Computed values

We ran rVV10 on C22F14 in C2/m and found that its volume is 12.2 Å³ per atom. In the lab, C22F14 (C2/m) shows a volume of 12.50 Å³/atom (diffraction).
We ran r2SCAN on Ga2Al2P3Sb in R3m and found that its volume is 22.4 Å³ per atom.
When In2SnN in P63/mmc is calculated with SG4, the volume is 19.5 Å³ per atom.
We ran PBEsol on In2Ga2NSb3 in R-3m and found that its volume is 21.3 Å³ per atom.
When Hg2ZnSb2 in P3m1 (+1% biaxial strain in the (0001) plane) is calculated with PBEsol, the volume is 25.3 Å³ per atom.
When TiCo2NiAl2 in Amm2 is calculated with PBEsol, the volume is 11.9 Å³ per atom.
We ran PBEsol on Sn3Si3C4Ge2 in Cm and found that its volume is 16.4 Å³ per atom.
We ran PBEsol on rock-salt BaS in Fm-3m (+0.8% isotropic strain within the (111) plane) and found that its volume is 32.2 Å³ per atom. Experiment gives unstrained BaS (Fm-3m) a volume of 32.58 Å³/atom (diffraction).
When Ti3MoSi4 in Pm is calculated with PBEsol, the volume is 14.3 Å³ per atom.
We ran LAK on ZrS in P4/nmm (-3% isotropic strain within the (110) plane) and found that its volume is 17.9 Å³ per atom. Experiment gives unstrained ZrS (P4/nmm) a volume of 19.88 Å³/atom (diffraction).
When MnCoPd2Ni2 in P2/m is calculated with PBEsol, the volume is 12.3 Å³ per atom.
We ran PBEsol on Mn2MoN in P-6m2 and found that its volume is 10.3 Å³ per atom.
We ran HSE06 on AlB2-type CrB2 (+1% isotropic strain within the (0001) plane) (remark: doubtful) and found that its volume is 8.1 Å³ per atom. In the lab, unstrained CrB2 (P6/mmm) shows a volume of 7.82 Å³/atom (diffraction).
We ran LDA on Zn5HgSe3Te3 in P3m1 (at 1.5 GPa) and found that its volume is 24.7 Å³ per atom.
When Ca2HfTiO6 in P4/mbm is calculated with MACE-MPA-0+D3(BJ) (machine-learned potential), the volume is 12.1 Å³ per atom.
When MoFe3B4 in Cc is calculated with PBEsol, the volume is 8.4 Å³ per atom.
When CoB2 in Pmmn is calculated with r2SCAN, the volume is 7.7 Å³ per atom.
When Ag4InSn2Sb in Pmm2 is calculated with PET-OMat-S (machine-learned potential), the volume is 22.6 Å³ per atom.
When Sb2Te3 in P-3m1 is calculated with r2SCAN+D3(BJ), the volume is 33.3 Å³ per atom. Experiment gives Sb2Te3 (R-3m) a volume of 31.97 Å³/atom (302 K, diffraction).
We ran HISS on Sb2InSn in P4/mmm (-2% isotropic strain within the (001) plane) and found that its volume is 27.0 Å³ per atom.
When Nb2Te9 in C2/c is calculated with rev-vdW-DF2, the volume is 31.9 Å³ per atom.
We ran r2SCAN on NbWCN in P3m1 (12 GPa) and found that its volume is 10.4 Å³ per atom.
We ran vdW-DF-C09 on Ba2Ge2AsP3 in C2 (-1.6% axial strain in the [001] direction) and found that its volume is 25.8 Å³ per atom.
When Pd3Ni7 in C2/m is calculated with PET-OMat-S (machine-learned potential), the volume is 12.2 Å³ per atom.